With DFT (PBEsol), we obtain for In3GaAs4 in P-4m2 (on the lattice of In3GaP4) (remark: doubtful: the gap is so narrow that the bands may be inverted) an effective mass of electrons of 0.02 m_e. In the lab, unstrained In3GaAs4 (alloy, F-43m) shows an electron mass of 0.039 m_e (30 nm, 4.2 K, far-infrared cyclotron resonance).

With DFT (LDA), we obtain for Al3As2P in P3m1, no. 156 ((10-10) biaxial strain, ε = -1%) an effective mass of electrons of 0.32 m_e.

Calculations on InP (under uniaxial strain of -2.25% in the [001] direction) with revPBE yield an effective mass of electrons of 0.03 m_e. Experimentally, unstrained InP (zincblende, F-43m) has an electron mass of 0.078 m_e.

With TASK, we obtain for GeSi4Sn in I-4m2, no. 119 an effective mass of electrons of 0.25 m_e.

With DFT (PBEsol), we obtain for AlBP2 in P3m1, no. 156 an effective mass of electrons of 0.29 m_e.

With DFT (PBEsol), we obtain for N2Sr2Zn in I4/mmm, no. 139 ((001) biaxial strain, ε = +1.5%) an effective mass of electrons of 0.32 m_e.

With rSCAN, we obtain for rock-salt FK an effective mass of electrons of 0.54 m_e.

Calculations on Ga2AlN3 in P3m1 (+1% biaxial strain in the (0001) plane) with DFT (r2SCAN) yield an effective mass of electrons of 0.21 m_e.

Calculations on GaHSiSr in P3m1, no. 156 with DFT (PBEsol) (remark: doubtful: the gap is so narrow that the bands may be inverted) yield an effective mass of electrons of 0.29 m_e.

Calculations on GeSi3 in P3m1 (-1% uniaxial strain along [0001]) with DFT (PBEsol) (remark: doubtful: the gap is so narrow that the bands may be inverted) yield an effective mass of electrons of 0.27 m_e.

Calculations on F3INa4 in Pm-3m, no. 221 with DFT (LDA) yield an effective mass of electrons of 0.43 m_e.

Calculations on B3InN4 in P-43m, no. 215 ((001) biaxial strain, ε = +0.75%) with DFT (PBEsol) yield an effective mass of electrons of 0.98 m_e.

With DFT (PBEsol), we obtain for AlN3Sc2 in P3m1, no. 156 an effective mass of electrons of 1.50 m_e.

Calculations on antifluorite Li2Se in Fm-3m, no. 225 (under 3 GPa) with PW91 yield an effective mass of electrons of 0.37 m_e.

With WC, we obtain for CdTe ((001) biaxial strain, ε = +1%) an effective mass of electrons of 0.05 m_e. When unstrained CdTe (F-43m) is measured, the electron mass is 0.11 m_e (density-of-states).

Calculations on Co2LiNaO4 in R-3m, no. 166 ((1+1) SL) with DFT (PBEsol) yield an effective mass of electrons of 1.29 m_e.